First-principles data

Mn2Co3PtNi2 (Pmm2) by OFR2 → density of states within about 0.2 eV of the Fermi level 0.979 states/eV per atom, spin polarisation near the Fermi level -32.04 %, largest spin moment on one atom 3.463 μB
Al2GaN2As (I4mm) by hybrid DFT (HSE06) → density of states within about 0.2 eV of the Fermi level 0.154 states/eV per atom
cubic CsFeO₂ by PBEsol+SOC (remark: not the ground state) → density of states within about 0.2 eV of the Fermi level 0.772 states/eV per atom, largest spin moment on one atom 3.594 μB, largest orbital moment on one atom, in size 0.054 μB; vs lab value: CsFeO2 (Pbca): ordered moment = 3.9 μB (for Fe, neutron powder diffraction)
Rh₄PdSi₂ (R-3m, no. 166) by AM05 → density of states within about 0.2 eV of the Fermi level 0.620 states/eV per atom